formula, symmetry, case, theory, result, lab value
HgZn4STe4, I-4, -, DFT-PBEsol, lowest ω_opt(Γ) (< 0 if imaginary) 44.36 cm^-1, -
LiZrCu4, F-43m, -, PET-OMAD-S (machine-learned potential), formation energy -0.12 eV per atom, -
A15 Nb3Au, -, -0.5% biaxial strain in the (110) plane, DFT-PBEsol, atomic volume 17.2 Å³/atom, unstrained Nb3Au (Pm-3n): volume 17.66 Å³/atom (diffraction)
ScSb3Se6, R3m, -, HSE06+D3(BJ), "computed direct gap Eg,dir 0.732 eV", -